First-principles data

* tetragonal cerium iron aluminum oxide (Ce2FeAlO6) (space group No. 123): PET-OMat-S (machine-learned potential) lowest Γ-point phonon frequency excluding acoustic modes (imaginary reported as negative) 53.29 1/cm
* cubic intermetallic ZnGa2 (space group No. 225): PET-OMAD-S (machine-learned potential) E_form 0.03 eV/atom
* wurtzite zinc telluride, -1% uniaxial strain along [0001]: PBE (remark: without LO-TO splitting) highest Γ-point phonon frequency 174 1/cm; vs expt.: unstrained ZnTe (zinc blende, F-43m): highest zone-centre phonon = 177 cm⁻¹ (single crystal, 300 K, off-resonance Raman)
* InGaAlP3 (space group P3m1): PBEsol0 calculated smallest valence-to-conduction band gap at the same k-point 2.492 eV
* tetragonal barium lanthanum manganese oxide (Ba2La2MnO6) (space group No. 139): PBE max. atomic spin moment ms 3.588 Bohr magnetons
* Co3Fe (space group C2/m): WC average DOS within approximately ±0.2 eV of the Fermi level 0.969 states/eV per atom, Fermi velocity averaged over the Fermi surface 2.912 10⁵ m/s, spin polarization near the Fermi level -49.03 %, max. atomic spin moment ms 2.449 Bohr magnetons
* monoclinic intermetallic RuNi2Cu2 (space group No. 12), -1.5% biaxial strain in the (100) plane: PBEsol calculated energy band gap 0.00 eV
* 3R-molybdenum(IV) selenide (space group No. 160), +2% biaxial strain in the (0001) plane: PBE+D3(BJ) lowest Γ-point phonon frequency excluding acoustic modes (imaginary reported as negative) 166.0 1/cm, orientationally averaged electronic relative permittivity εr,∞ 15.16, mean long-wavelength refractive index 3.894; vs expt.: unstrained MoSe2 (2H, P63/mmc): electronic permittivity = 17.1 (in the basal plane, infrared reflectivity), refractive index = 3.26 (at 400 nm, Kramers-Kronig reflectivity)
* NbTi3O8 (space group P2/m): LAK (remark: doubtful: it includes the strain energy of another functional's geometry) energy relative to the C2/m phase -6.13 meV atom⁻¹
* MgSn3Cd2O6 (space group P4mm), at 4.5 GPa: SevenNet-l3i5+D3(BJ) (machine-learned potential) volume 14.2 Å³ per atom
* α-NaFeO2-type potassium bismuth disulfide: r²SCAN volume 27.3 Å³ per atom; vs expt.: volume = 27.18 Å³/atom (293 K, diffraction)
* Ge2As2Te5 (space group P-3m1): rev-vdW-DF2 calculated smallest valence-to-conduction band gap at the same k-point 0.373 eV